DFT results

We ran r²SCAN on tetragonal MnP2O6 (I-42m) and found that its volume is 20.3 Å³ per atom. Experiment gives MnP2O6 (C2/c) a volume of 12.59 Å³/atom (diffraction).
We ran r2SCAN+U on rhombohedral Tl3W2Cl9 (R3m) and found that its largest atomic moment is 1.81 μB, its magnetisation is 0.00 T and its lead of parallel spins over the best other order is -90 meV per magnetic atom.